Simulation summary

We ran r2SCANh on Ba₃CaTa₂O₉ [P-3m1] and found that its computed minimum direct band gap is 4.873 eV.
When BaZrSi₂O₇ [C2] (constrained to the SrZrSi₂O₇ lattice) is calculated with r2SCAN+D3(BJ), the computed minimum direct band gap is 5.408 eV.
When YSc₂Ga₂N₅ [I4/mmm] is calculated with PBEsol (remark: doubtful: the gap is so narrow that the bands may be crossed or inverted), the computed minimum direct band gap is 0.054 eV.
We ran HSE06 on CaAgPO₄ [I-4] and found that its computed minimum direct band gap is 4.595 eV.
We ran r2SCAN+D3(BJ)-ATM on Rb2Cu2SSe [Amm2] and found that its computed minimum direct band gap is 1.791 eV.
When InAl₂P₂As [P3m1] is calculated with MVS, the computed minimum direct band gap is 2.881 eV.
When CdZn2STe2 [I-4m2] (-1.5% uniaxial strain along [001]) is calculated with DD-PBE0, the computed minimum direct band gap is 1.702 eV.
When SnBr₂ [C2/m] is calculated with RS-DDH+SOC, the computed minimum direct band gap is 2.897 eV. Experiment gives SnBr2 (Pnma) a band gap of 3.4 eV (powder, 300 K, diffuse reflectance).
When TiPtS₂Se₂ [C2/m] (constrained to the SnPtS₂Se₂ lattice) is calculated with r2SCAN+rVV10, the computed minimum direct band gap is 0.491 eV.
We ran r2SCANh on FrTl₂NbS₄ [I-42m] (+1.6% [110] uniaxial strain, lateral dimensions fixed) and found that its computed minimum direct band gap is 3.467 eV.
When GeHfO₄ [Cmmm] is calculated with LDA+U, the computed minimum direct band gap is 1.546 eV.
We ran HSE06+D3(BJ) on Hf₂TiO₆ [P-3m1] and found that its computed minimum direct band gap is 3.992 eV.
When Ag₂HgSnS₃Se [Cm] (+2% [010] uniaxial strain, lateral dimensions fixed) is calculated with PBE0-1/3, the computed minimum direct band gap is 1.977 eV.
We ran DD-r2SCANH on Li₂TlPBr₆ [R-3] and found that its computed minimum direct band gap is 3.700 eV.
When 10H-ZnS (+1.5% (11-20) biaxial strain) is calculated with HSE06, the computed minimum direct band gap is 3.212 eV. Measurements on unstrained ZnS (β, F-43m) find a band gap of 3.6 eV (0 K).
When Rb₂InSbI₆ [R3] (under 1 GPa pressure) is calculated with mBJ, the computed minimum direct band gap is 0.339 eV.
When cubic AlN [F-43m] (under 16 GPa pressure) is calculated with PBE0, the computed minimum direct band gap is 7.227 eV. In experiments on AlN (F-43m), the smallest direct gap is 5.93 eV (film, spectroscopic ellipsometry).
When GaBrI₂ [P-1] (under 8 GPa pressure) is calculated with r2SCANh, the computed minimum direct band gap is 2.346 eV.
We ran r2SCAN50 on InAl₂BN₄ [P-42m] (under 2.5 GPa pressure) and found that its computed minimum direct band gap is 6.328 eV.
We ran HSE06 on Ga₂BP₃ [P3m1] (-2.4% uniaxial deformation along [0001]) and found that its computed minimum direct band gap is 1.627 eV.
When In₂GaN₃ [P-3m1] (under 15 GPa pressure) is calculated with DD-r2SCANH, the computed minimum direct band gap is 2.410 eV.
We ran DD-RSH-CAM on 3C-SiC [F-43m] (+0.75% shear strain between [110] and [001]) and found that its computed minimum direct band gap is 5.951 eV. In the lab, unstrained SiC (cubic, F-43m) shows a smallest direct gap of 6.0 eV (300 K).
When Hg₂InAlI₄ [P1] (+0.75% (001) biaxial strain) is calculated with PBEsol, the computed minimum direct band gap is 1.806 eV.
We ran HSE06+D3(BJ) on SiS [Cmc21] (+2% biaxial strain in the (010) plane) (remark: doubtful) and found that its computed minimum direct band gap is 0.724 eV.
When SnZrCl₆ [R-3] (+0.8% uniaxial deformation along [0001]) is calculated with LDA, the computed minimum direct band gap is 2.386 eV.
We ran r2SCAN on Ag₃PO₄ [P-3m1] (+1% [11-20] uniaxial strain, lateral dimensions fixed) and found that its computed minimum direct band gap is 1.149 eV.
We ran HSE06 on CdHgS₂ [I-42d] (+1.5% (100) biaxial strain, out-of-plane dimension fixed) and found that its computed minimum direct band gap is 1.127 eV, its strain energy per atom is 4.387 meV atom⁻¹ and its half-trace of the in-plane stress tensor (compression negative) is 1.765 GPa.
When Cd₂Ta₂O₇ [Fd-3m] is calculated with r2SCAN+D3(BJ)-ATM, the computed minimum direct band gap is 3.091 eV.
When CsAcF₄ [P4/mmm] (+3% uniaxial deformation along [001]) is calculated with r2SCAN, the computed minimum direct band gap is 6.842 eV.
When MgSiO₃ post-perovskite (+2% [010] uniaxial strain, lateral dimensions fixed) is calculated with DD-r2SCANH, the computed minimum direct band gap is 8.729 eV. As measured, unstrained MgSiO3 (enstatite, Pbca) has a band gap of 8.8 eV (300 K, normal-incidence specular reflectance).
We ran r2SCANh on In₂Al₂PSb₃ [P3m1] and found that its computed minimum direct band gap is 0.430 eV.
We ran rev-vdW-DF2 on BaMg2O3 [Immm] (-0.75% biaxial strain in the (010) plane) and found that its computed minimum direct band gap is 3.455 eV.